PBEsol gives CsKZnSn (Ama2) a calculated largest energy gap near the Fermi level of 0.608 eV and a calculated E_LUMO − E_HOMO of 0.608 eV.
vdW-DF-C09 predicts that a neutral vacancy on the cadmium sublattice (VCd) (site 1 of 2) in PbCd2Hg2Se5 (P1) (cell size N_atoms = 30) has a calculated largest energy gap near the Fermi level of 0.979 eV and a calculated E_LUMO − E_HOMO of 0.038 eV.
r2SCAN gives a neutral lithium interstitial defect (Li_{i}) in NaCl-type SnSe (cell size N_atoms = 32) a calculated largest energy gap near the Fermi level of 0.254 eV and a calculated E_LUMO − E_HOMO of 0.000 eV. In the lab, undoped SnSe (B29, Pnma) shows a band gap of 0.88 eV.
DD-r2SCANH predicts that Gd3AlO6 (Cmc21) has a calculated largest energy gap near the Fermi level of 6.575 eV, a calculated E_LUMO − E_HOMO of 6.575 eV and a largest on-site spin moment of 6.951 Bohr magnetons.
r2SCAN+D3(BJ)-ATM predicts that P substituting for C in LaCO (C2/m) (1 in 8) has a calculated largest energy gap near the Fermi level of 1.552 eV and a calculated E_LUMO − E_HOMO of 0.395 eV.
r2SCAN predicts that a neutral Ir vacancy in Na2LiIrCl6 (R3) (40-atom cell) has a calculated largest energy gap near the Fermi level of 2.185 eV and a calculated E_LUMO − E_HOMO of 0.297 eV.
HSE06 gives Hg3ZnSTe3 (R3m) a calculated largest energy gap near the Fermi level of 0.545 eV and a calculated E_LUMO − E_HOMO of 0.545 eV.
PBEsol gives a neutral copper interstitial defect (Cu_{i}) in ZnIn2GeO6 (R3) (cell size N_atoms = 40) (remark: doubtful) a calculated largest energy gap near the Fermi level of 0.461 eV.
r2SCAN gives the neutral tellurium self-interstitial (Te_{i}) in CdGeTeO6 (P312) (cell size N_atoms = 27) a calculated largest energy gap near the Fermi level of 2.059 eV and a calculated E_LUMO − E_HOMO of 2.059 eV.
HSE06 gives CrVO4-type AlPO4 a calculated largest energy gap near the Fermi level of 7.289 eV and a calculated E_LUMO − E_HOMO of 7.289 eV. As measured, AlPO4 (phase not stated) has an optical gap of 8.1 eV.
r2SCAN predicts that neutral antisite sulfur on the selenium sublattice (SSe) (next to 4 Hg) in Hg3Zn3S4Se2 (Pmm2) (cell size N_atoms = 24) has a calculated largest energy gap near the Fermi level of 0.501 eV and a calculated E_LUMO − E_HOMO of 0.501 eV.
HSE06 gives a neutral vacancy on the oxygen sublattice (VO) (next to 3 La and 1 Zr) in La2ZrO5 (Cmcm) (cell size N_atoms = 32) a calculated largest energy gap near the Fermi level of 3.686 eV and a calculated E_LUMO − E_HOMO of 1.475 eV.
DD-PBE0 gives RbLiTeCl6 (P312) a calculated largest energy gap near the Fermi level of 5.341 eV and a calculated E_LUMO − E_HOMO of 5.341 eV.
HSE06 gives an aluminum-on-silicon substitution (AlSi) (site 1 of 4) in Ge5Si7 (P-4m2) (1 in every 28 substituted) a calculated largest energy gap near the Fermi level of 0.781 eV and a calculated E_LUMO − E_HOMO of 0.000 eV.
M06-SX predicts that a germanium-on-silicon substitution (GeSi) (site 6 of 6) in PdSi3P2 (P1) (1 in every 18 substituted) has a calculated largest energy gap near the Fermi level of 0.350 eV and a calculated E_LUMO − E_HOMO of 0.350 eV.
sX-LDA gives a selenium-on-sulfur substitution (SeS) (site 3 of 3) in CdS (R3m) (1 in every 12 substituted) a calculated largest energy gap near the Fermi level of 1.679 eV and a calculated E_LUMO − E_HOMO of 1.679 eV. Experimentally, undoped CdS (P63mc) has a band gap of 2.58 eV (at 1.3 K).
HSE06 predicts that a barium-on-cesium substitution (BaCs) in CsCaHF2 (P4/mmm) (1 in every 8 substituted) has a calculated largest energy gap near the Fermi level of 5.233 eV and a calculated E_LUMO − E_HOMO of 0.000 eV.
HSE03 gives a titanium-on-barium substitution (TiBa) in BaZrO3 (I4/mcm) (1 in every 6 substituted) a calculated largest energy gap near the Fermi level of 2.723 eV, a calculated E_LUMO − E_HOMO of 1.464 eV, a total spin moment m_s of the cell of 2 Bohr magnetons and a largest on-site spin moment of 1.388 Bohr magnetons. Experimentally, undoped BaZrO3 (perovskite, Pm-3m) has a band gap of 5.0 eV (powder, optical spectroscopy).
HSE06 predicts that a neutral vacancy on the aluminum sublattice (VAl) (6-fold site) in MgGaAlO4 (Cm) (cell size N_atoms = 28) has a calculated largest energy gap near the Fermi level of 2.778 eV, a calculated E_LUMO − E_HOMO of 0.185 eV, a total spin moment m_s of the cell of 3 Bohr magnetons and a largest on-site spin moment of 0.688 Bohr magnetons.
BEEF-vdW predicts that a neutral vacancy on the mercury sublattice (VHg) (next to 2 S and 2 Te) in MgHg2STe2 (Cm) (cell size N_atoms = 36) has a calculated largest energy gap near the Fermi level of 0.536 eV and a calculated E_LUMO − E_HOMO of 0.536 eV.
DD-RSH-CAM gives a neutral vacancy on the magnesium sublattice (VMg) in MgMnO2 (C2/m) (cell size N_atoms = 32) (remark: doubtful) a calculated largest energy gap near the Fermi level of 3.640 eV.
DD-RSH-CAM gives O substituting for N in MnCN2 (R-3m) (1 in 16) a calculated largest energy gap near the Fermi level of 3.784 eV and a calculated E_LUMO − E_HOMO of 0.000 eV. In the lab, undoped MnCN2 (R-3m) shows a band gap of 3.4 eV (powder, 295 K, N K-edge X-ray emission and absorption).
HSE06 gives a magnesium-on-sodium substitution (MgNa) in NaBiF6 (R-3) (1 in every 4 substituted) a calculated largest energy gap near the Fermi level of 4.655 eV.
HSE06+D3(BJ) gives CdI2 (P-3m1) a calculated largest energy gap near the Fermi level of 3.230 eV and a calculated E_LUMO − E_HOMO of 3.230 eV. Experimentally, CdI2 (phase not stated) has a band gap of 3.48 eV.